We ran r2SCAN on Sr<sub>4</sub>As<sub>4</sub>O<sub>5</sub>Se<sub>5</sub> in No. 5 and found that its magnetic moment is 0.0 μ_B/atom.
We ran r2SCAN on AgSbP<sub>2</sub>Se<sub>6</sub> in No. 163 and found that its cell volume per atom is 27 Å^3/atom.
We ran r2SCAN+rVV10 on Mn<sub>2</sub>TiO<sub>6</sub> in No. 6 and found that its cell volume per atom is 10 Å^3/atom.
When NiPt5Be in P4/mmm is calculated with r2SCAN, the highest magnetic moment on any atom is 1.02 Bohr magnetons, the saturation magnetisation μ_0M_s is 0.00 T, the absolute value of the spin polarization at E<sub>F</sub> is 0.0 % and the lowest energy among non-FM spin configurations, referenced to FM is -32 meV per magnetic atom.
When Ni<sub>2</sub>ZrS<sub>4</sub> in No. 12 is calculated with r2SCAN+rVV10, the highest magnetic moment on any atom is 1.28 Bohr magnetons, the saturation magnetisation μ_0M_s is 0.00 T and the lowest energy among non-FM spin configurations, referenced to FM is -73.9 meV per magnetic atom.
We ran PBEsol on ScPtAl in No. 62 and found that its cell volume per atom is 17 Å^3/atom.
We ran r2SCAN+rVV10 on RbAg3Te2 in P-1 and found that its G-modulus is 11.9 GPa and its Young's modulus (Y) is 31.5 GPa.
When CaRuRh2B2 in Cmmm is calculated with r2SCAN, the magnetic moment is 0.0 μ_B/atom.
In experiments on RbBiF6 (R-3), the volume is 16.93 Å³/atom (diffraction). When RbBiF<sub>6</sub> in No. 166 is calculated with PBE, the cell volume per atom is 20 Å^3/atom.
When potarite (PdHg) in No. 123 is calculated with r2SCAN, the G-modulus is 37 GPa and the Young's modulus (Y) is 100 GPa.
We ran r2SCAN on Fe2USiC in Cmcm, No. 63 (without spin polarization) and found that its ρ is 10.22 g/cm³, its cohesive energy per atom is 5.61 eV/atom and its electronic density of states at the Fermi level N(E<sub>F</sub>) is 0.968 per eV per atom.
We ran PBE on Li<sub>6</sub>VCl<sub>8</sub> Suzuki phase and found that its magnetic moment is 0.0 μ_B/atom.
When SiCl3F in Pnma is calculated with r2SCAN+D4, the calculated direct band gap is 6.56 eV.
We ran PBE on GdRh<sub>2</sub>Si<sub>2</sub> in No. 139 and found that its formation energy is -1.1 eV/atom.
We ran HSE06 on Hf<sub>3</sub>TeSe<sub>2</sub>S<sub>3</sub> in No. 8 and found that its calculated direct band gap is 1.78 eV.
When La<sub>2</sub>MoO<sub>6</sub> in No. 68 is calculated with r2SCAN, the formation energy is -3.2 eV/atom.
We ran r2SCAN+U on MnCrVO<sub>4</sub> in No. 74 and found that its cell volume per atom is 11 Å^3/atom.
We ran PBE on NaAg<sub>2</sub> in No. 227 and found that its formation energy is -0.1 eV/atom.
We ran r2SCAN on Cs<sub>2</sub>AgAu in No. 225 and found that its cell volume per atom is 41 Å^3/atom.
We ran PBEsol+U+V (U and V by linear response) on CoReO4 in Immm, #71 (element: Co) and found that its largest atomic magnetic moment from PBEsol+U+V is 2.56 Bohr magnetons.
We ran r2SCAN on NaSr2O in Cmme and found that its formation energy is -1.4 eV/atom.
When BaTh2PN5 in I4/mcm, #140 is calculated with G0W0 with the Bethe-Salpeter equation (from r2SCAN), the calculated G0W0+BSE optical gap is 2.29 eV, the energy of the lowest-lying direct excitonic state at the G₀W₀+BSE level is 2.36 eV and the calculated exciton binding energy E<sub>b</sub> accounted for in the optical band gap is 0.16 eV.
When Sr<sub>3</sub>PrMn<sub>4</sub>O<sub>12</sub> in No. 38 is calculated with r2SCAN, the formation energy is -2.7 eV/atom.
When PbGd<sub>2</sub>Te<sub>4</sub> in No. 10 is calculated with r2SCAN+rVV10, the calculated direct band gap is 1.35 eV.